Calculated properties

Within r2SCAN+rVV10, Na₂O₂ (Immm) is found to have a calculated minimum direct band gap of 2.75 eV.
Within r²SCAN, Ba₂HgZnN₂ (I4/mmm) is found to have a calculated minimum direct band gap of 0.15 eV and a calculated band gap with SOC of 0.12 eV.
Cd(OH)2 (Fdd2) was studied in HSE06, where its calculated minimum direct band gap equals 3.59 eV.
Within HSE06, CaSiN₂ (Pna2₁) is found to have a calculated minimum direct band gap of 4.99 eV. In experiments on CaSiN2 (orthorhombic, Pbca), the optical gap is 4.16 eV (approximate value, diffuse reflection spectrum).
In₂SiF₆ (Fm3̄m) was studied in HSE06, where its calculated minimum direct band gap equals 4.58 eV.
Within HSE06, RhPSe (P2₁3) is found to have a calculated minimum direct band gap of 2.11 eV.
Within HSE06, Ba₅CaC₁₂O₁₂N₁₂ (R3̄) is found to have a calculated minimum direct band gap of 5.99 eV.
Within HSE06, PbGeF₆ (R3̄m) is found to have a calculated minimum direct band gap of 7.52 eV.
Within r2SCAN+rVV10, SbAsO3 (C2/c) is found to have a calculated minimum direct band gap of 3.17 eV and a calculated band gap with SOC of 3.15 eV.
Within HSE06, GeAs4S4 (I41/a) is found to have a calculated minimum direct band gap of 2.41 eV.
Within HSE06+D3, NaLiTe (Pnma) is found to have a calculated minimum direct band gap of 3.62 eV, a ρ of 3.95 g/cm³ and a signed distance to the hull of all other phases (positive above) of -54 meV atom⁻¹.
KrCl2 (Ibam) was studied in HSE06, where its calculated minimum direct band gap equals 3.81 eV.
Within HSE06, BaNbO₂N (Pma2) is found to have a calculated minimum direct band gap of 1.13 eV, a ρ of 6.65 g/cm³ and a signed distance to the hull of all other phases (positive above) of 33 meV atom⁻¹.
Within HSE06, Rb₂PtI₄ (P4/mmm) is found to have a calculated minimum direct band gap of 2.37 eV.
Li₂ZnSiO₄ (Pc) was studied in HSE06, where its calculated minimum direct band gap equals 6.12 eV.
Within r2SCAN+rVV10, cubic perovskite CsSnI₃ is found to have a calculated minimum direct band gap of 0.28 eV.
Within HSE06, LuHfO3F (P21) is found to have a calculated minimum direct band gap of 5.93 eV.
PbSnOF₂ (C2/m) was studied in HSE06, where its calculated minimum direct band gap equals 3.05 eV.
Within HSE06, BaSnF₄ (P4/nmm) is found to have a calculated minimum direct band gap of 4.62 eV.
ThSeS (Pnma) was studied in HSE06, where its calculated minimum direct band gap equals 1.16 eV.
NaPH₂ (P2₁/m) was studied in r2SCAN+rVV10, where its calculated minimum direct band gap equals 2.60 eV.
Within HSE06, Ruddlesden-Popper Sr₂TiO₄ is found to have a calculated minimum direct band gap of 3.71 eV.
Within HSE06, CsAgCl₂ (R3̄m) is found to have a calculated minimum direct band gap of 4.13 eV.
Within r2SCAN+rVV10, TiO(C2O4) (Immm) is found to have a calculated minimum direct band gap of 2.72 eV.
CdSb₂S₃Br₂ (P2₁/m) was studied in HSE06, where its calculated minimum direct band gap equals 1.92 eV.
Within r²SCAN, CdI2-type ZrSe₂ is found to have a calculated minimum direct band gap of 1.43 eV. Experiment gives ZrSe2 (P-3m1) a smallest direct gap of 1.61 eV.
Within HSE06, YSiTe₃ (R3̄) is found to have a calculated minimum direct band gap of 1.83 eV.
CsLuCdTe₃ (Cmcm) was studied in HSE06, where its calculated minimum direct band gap equals 2.30 eV.
Within HSE06, BaPdS2 (Cmcm) is found to have a calculated minimum direct band gap of 1.20 eV.
Within r²SCAN, SrP (Immm) is found to have a calculated minimum direct band gap of 0.77 eV.
RbK₂InP₂ (Ibam) was studied in HSE06, where its calculated minimum direct band gap equals 1.42 eV.
Within HSE06, rock-salt CsI is found to have a calculated minimum direct band gap of 4.99 eV. Experimentally, CsI (Pm-3m) has a band gap of 6.2 eV.